{"formula": "niobium(III) nitride", "sg": "#189", "experiment": "NbN (phase not stated): resistivity 78 μΩ cm, resistivity 60 μΩ cm (300 K, nitrided powder), electron–phonon coupling constant 0.95 (femtosecond pump-probe reflectivity)", "xc": "PBEsol", "phonon contribution to the basal-plane electrical resistivity at 300 K [micro-ohm cm]": 15.40, "e-ph resistivity at 300 K (I ∥ c) [micro-ohm cm]": 16.73, "total EPC strength λ": 0.160, "electron MFP at 300 K [nm]": 22.65}
{"formula": "Zr2Ni", "sg": "I4/mcm", "xc": "r2SCAN", "phonon contribution to the basal-plane electrical resistivity at 300 K [micro-ohm cm]": 74.78, "e-ph resistivity at 300 K (I ∥ c) [micro-ohm cm]": 110.2, "total EPC strength λ": 0.751, "electron MFP at 300 K [nm]": 2.197}
{"formula": "fcc copper", "case": "-2.25% biaxial strain in the (001) plane, other dimensions held", "experiment": "unstrained Cu (Fm-3m): resistivity 1.673 μΩ cm (DC), electron–phonon coupling constant 0.08 (femtosecond pump-probe reflectivity); unstrained Cu (fcc, Fm-3m): resistivity 1.72 μΩ cm (293 K)", "xc": "r2SCAN", "phonon contribution to the basal-plane electrical resistivity at 300 K [micro-ohm cm]": 1.515, "e-ph resistivity at 300 K (I ∥ c) [micro-ohm cm]": 1.508, "total EPC strength λ": 0.114, "electron MFP at 300 K [nm]": 43.73}
{"formula": "bcc elemental rubidium", "case": "-1.6% biaxial strain in the (001) plane", "experiment": "unstrained Rb (bcc, Im-3m): resistivity 13.1 μΩ cm (298 K), resistivity 12.5 μΩ cm (293.15 K)", "xc": "r2SCAN", "remark": "doubtful: the k-mesh, or the interpolation on it, may be too coarse", "phonon contribution to the basal-plane electrical resistivity at 300 K [micro-ohm cm]": 5.133, "e-ph resistivity at 300 K (I ∥ c) [micro-ohm cm]": 5.126, "total EPC strength λ": 0.100, "electron MFP at 300 K [nm]": 52.01}
{"formula": "WC-type molybdenum monocarbide", "experiment": "MoC (hexagonal): resistivity 50 μΩ cm; MoC (phase not stated): electron–phonon coupling constant 0.67", "xc": "r2SCAN", "phonon contribution to the basal-plane electrical resistivity at 300 K [micro-ohm cm]": 7.834, "e-ph resistivity at 300 K (I ∥ c) [micro-ohm cm]": 10.10, "total EPC strength λ": 0.182, "electron MFP at 300 K [nm]": 22.64}
{"formula": "Be", "sg": "P63/mmc", "case": "at 5 GPa", "experiment": "Be (hexagonal, P63/mmc) at ambient pressure: resistivity 3.12 μΩ cm (single crystal, in the basal plane, 273 K)", "xc": "PBEsol", "remark": "doubtful", "phonon contribution to the basal-plane electrical resistivity at 300 K [micro-ohm cm]": 2.796}
{"formula": "Nb2AlC MAX phase", "sg": "P63/mmc", "experiment": "resistivity 29.4 μΩ cm (ceramic), resistivity 39 μΩ cm (211 MAX phase, 300 K)", "xc": "r2SCAN", "phonon contribution to the basal-plane electrical resistivity at 300 K [micro-ohm cm]": 11.82, "e-ph resistivity at 300 K (I ∥ c) [micro-ohm cm]": 60.07, "total EPC strength λ": 0.345, "electron MFP at 300 K [nm]": 9.012}
{"formula": "Cu₂Al₃", "sg": "#164", "case": "-2% biaxial strain in the (0001) plane", "xc": "PBEsol", "phonon contribution to the basal-plane electrical resistivity at 300 K [micro-ohm cm]": 6.060, "e-ph resistivity at 300 K (I ∥ c) [micro-ohm cm]": 7.859, "total EPC strength λ": 0.233, "electron MFP at 300 K [nm]": 20.91}
{"formula": "β-tin elemental silicon", "xc": "r2SCAN", "phonon contribution to the basal-plane electrical resistivity at 300 K [micro-ohm cm]": 6.901, "e-ph resistivity at 300 K (I ∥ c) [micro-ohm cm]": 10.16, "total EPC strength λ": 0.865, "electron MFP at 300 K [nm]": 9.953}
{"formula": "3R-CaSi2", "sg": "R-3m", "case": "at 2 GPa", "experiment": "CaSi2 (3-layer polytype, R-3m) at ambient pressure: resistivity 33.2 μΩ cm (polycrystal, 273 K)", "xc": "PBEsol", "phonon contribution to the basal-plane electrical resistivity at 300 K [micro-ohm cm]": 38.19, "e-ph resistivity at 300 K (I ∥ c) [micro-ohm cm]": 26.30, "total EPC strength λ": 0.166, "electron MFP at 300 K [nm]": 13.51}
{"formula": "LaCu₂", "sg": "#191", "case": "+2.4% uniaxial strain along [0001]", "xc": "PBEsol", "phonon contribution to the basal-plane electrical resistivity at 300 K [micro-ohm cm]": 14.77, "e-ph resistivity at 300 K (I ∥ c) [micro-ohm cm]": 26.24, "total EPC strength λ": 0.404, "electron MFP at 300 K [nm]": 6.719}
{"formula": "lanthanum hexaboride", "sg": "#221", "case": "-0.8% biaxial strain in the (001) plane", "experiment": "unstrained LaB6 (Pm-3m): electron–phonon coupling constant 0.33 (by McMillan's formula, from superconducting transition temperature); unstrained LaB6 (simple cubic, CsCl-type, Pm-3m): resistivity 15 μΩ cm (293 K)", "xc": "PBEsol", "phonon contribution to the basal-plane electrical resistivity at 300 K [micro-ohm cm]": 6.443, "e-ph resistivity at 300 K (I ∥ c) [micro-ohm cm]": 6.445, "total EPC strength λ": 0.204, "electron MFP at 300 K [nm]": 25.83}
{"formula": "Ti₂CN", "sg": "#123", "xc": "PBEsol", "phonon contribution to the basal-plane electrical resistivity at 300 K [micro-ohm cm]": 14.81, "e-ph resistivity at 300 K (I ∥ c) [micro-ohm cm]": 12.73, "total EPC strength λ": 0.452, "electron MFP at 300 K [nm]": 7.269}
{"formula": "SrAl₄", "sg": "#139", "xc": "r2SCAN", "phonon contribution to the basal-plane electrical resistivity at 300 K [micro-ohm cm]": 17.68, "e-ph resistivity at 300 K (I ∥ c) [micro-ohm cm]": 63.34, "total EPC strength λ": 0.363, "electron MFP at 300 K [nm]": 10.60}
{"formula": "HfTi₃N₄", "sg": "#187", "xc": "PBEsol", "phonon contribution to the basal-plane electrical resistivity at 300 K [micro-ohm cm]": 30.04, "e-ph resistivity at 300 K (I ∥ c) [micro-ohm cm]": 10.63, "total EPC strength λ": 0.376, "electron MFP at 300 K [nm]": 7.523}
{"formula": "1T-palladium ditelluride", "case": "at 3 GPa", "experiment": "PdTe2 (CdI2 type, P-3m1) at ambient pressure: resistivity 60 μΩ cm (ceramic, 300 K, electrical resistivity); PdTe2 (P-3m1) at ambient pressure: electron–phonon coupling constant 0.59 (polycrystal, by McMillan's formula, McMillan formula with mu* = 0.13); PdTe2 (hexagonal layered P-3m1) at ambient pressure: resistivity 24 μΩ cm (single crystal, in the basal plane, 300 K, four-probe electrical resistivity)", "xc": "PBEsol", "phonon contribution to the basal-plane electrical resistivity at 300 K [micro-ohm cm]": 13.35, "e-ph resistivity at 300 K (I ∥ c) [micro-ohm cm]": 15.82, "total EPC strength λ": 0.452, "electron MFP at 300 K [nm]": 9.425}